{"formula": "Co₅Pd", "sg": "P4/mmm", "case": "(110) biaxial strain, ε = +1.5%", "xc": "EAM (force field)", "mean atomic volume [Å3/atom]": 12}
{"formula": "PdPt₃In₄", "sg": "Im3̄m", "case": "uniaxial [110] strain of +1.5%", "xc": "r2SCAN+SOC", "near-Fermi-level density of states (DOS, window half-width ≈ 0.2 eV) [states/eV per atom]": 0.327}
{"formula": "PtAg₃", "sg": "Pm3̄m", "case": "8 GPa", "xc": "DFT-PBEsol", "mean atomic volume [Å3/atom]": 15}
{"formula": "Nb₃Mn₅Co₃Zn", "sg": "P3m1", "xc": "AM05", "magnetization M [μB per atom]": 0.1}
{"formula": "As", "sg": "C2/m", "xc": "HSE06+D3(BJ)", "mean atomic volume [Å3/atom]": 20, "experimental value": "As (R-3m): volume = 21.30 Å³/atom (4 K, diffraction)"}
{"formula": "Ti2Au2AlGa", "sg": "P-4m2", "xc": "HSEsol+SOC", "theoretical Eg (direct) [eV]": 1.024, "orientationally averaged effective hole mass (harmonic average) [mₑ]": 1.003, "isotropic shear modulus μ (Hill approximation) [GPa]": 64.32, "VRH-averaged elastic modulus E [GPa]": 168.1, "elastic constant C11 [GPa]": 244.0, "elastic constant C12 [GPa]": 74.63}
{"formula": "Pt₄SiGe₃", "sg": "Pm", "case": "(100) biaxial strain, ε = -1%", "xc": "DFT (r2SCAN)", "near-Fermi-level density of states (DOS, window half-width ≈ 0.2 eV) [states/eV per atom]": 0.228, "strain energy per atom [meV/atom]": 2.464, "half-trace of the in-plane stress tensor (compression negative) [GPa]": -2.336}
{"formula": "NiPbH₆", "sg": "R3̄m", "case": "(101̄0) biaxial strain, ε = -1.2%", "xc": "DFT-PBEsol", "mean atomic volume [Å3/atom]": 9}
{"formula": "Sr₂Se₃", "sg": "P1̄", "xc": "hybrid DFT (HSE06)", "remark": "doubtful", "orientationally averaged effective hole mass (harmonic average) [mₑ]": 0.786}
{"formula": "GaAl6NAs6", "sg": "Cm", "case": "+2.4% uniaxial strain along [100], other dimensions held", "xc": "hybrid DFT (HSE06)", "theoretical band gap Eg [eV]": 0.9}
{"formula": "CrCo₇", "sg": "P4/mmm", "case": "(001) in-plane biaxial strain of +3%, no out-of-plane cell relaxation", "xc": "MACE-MPA-0 (machine-learned potential)", "strain energy per atom [meV/atom]": 23.72, "half-trace of the in-plane stress tensor (compression negative) [GPa]": 10.63}
{"formula": "Lu₅CSe₄", "sg": "I4/m", "xc": "DFT (r2SCAN)", "enthalpy of formation [eV/atom]": -1.7}
{"formula": "MgZn₅SiO₈", "sg": "Immm", "xc": "TM", "theoretical Eg (direct) [eV]": 1.712}
{"formula": "YNi₂In", "sg": "P6₃/mmc", "xc": "MACE-MPA-0 (machine-learned potential)", "elastic constant C44 [GPa]": 39.47, "νH": 0.298, "polycrystalline longitudinal elastic wave velocity vl [km/s]": 4.084, "aggregate shear-wave velocity VS [km/s]": 2.190, "θD from the mean sound velocity [K]": 276.3}
{"formula": "SrRuO₃", "sg": "Pnma", "case": "under +3.38% shear between [010] and [100]", "xc": "rMS-RPBEl", "remark": "doubtful: the average over energy may be far from the value at the Fermi level itself, and can even change the other way", "near-Fermi-level density of states (DOS, window half-width ≈ 0.4 eV) [states/eV per atom]": 0.820}
{"formula": "PNO2F6", "sg": "C2/m", "xc": "r2SCAN+D3(BJ)", "remark": "doubtful", "mean atomic volume [Å3/atom]": 11}
{"formula": "In₃AuAl₃Ge₂", "sg": "P6̄2m", "case": "(101̄0) biaxial strain, ε = -1.2%", "xc": "DFT-PBEsol", "remark": "doubtful", "near-Fermi-level density of states (DOS, window half-width ≈ 0.2 eV) [states/eV per atom]": 0.348}
{"formula": "CSe₂", "sg": "P4₂/mnm", "case": "2 GPa", "xc": "DFT (LDA)", "mean atomic volume [Å3/atom]": 23}
{"formula": "Pd₅CoCu₄Bi₂", "sg": "Cm", "xc": "DFT (r2SCAN)", "magnetization M [μB per atom]": 0.2}
{"formula": "Ge₄SeTe₃", "sg": "Pm", "case": "uniaxial [100] strain of +0.8%", "xc": "DFT (LDA)", "strain energy per atom [meV/atom]": 0.165, "applied uniaxial stress (σ > 0 for tension) [GPa]": 0.399}
{"formula": "CoNi4", "sg": "I4/m", "xc": "DFT-PBEsol", "enthalpy of formation [eV/atom]": 0.0}
{"formula": "SnTe", "sg": "P6₃/mmc", "xc": "MS-B86bl", "near-Fermi-level density of states (DOS, window half-width ≈ 0.2 eV) [states/eV per atom]": 0.178, "Fermi-surface average of vF [10⁵ m/s]": 6.443, "relative energy vs. the I4/mmm polymorph [meV/atom]": -8.37}
{"formula": "SrHg₄Ge₃", "sg": "P4/mmm", "xc": "DFT-PBEsol", "bulk modulus B0 [GPa]": 56}
{"formula": "MgSn₅O₆", "sg": "P4mm", "case": "(001) biaxial strain, ε = +2%", "xc": "HSE06@PBE", "theoretical Eg (direct) [eV]": 2.087}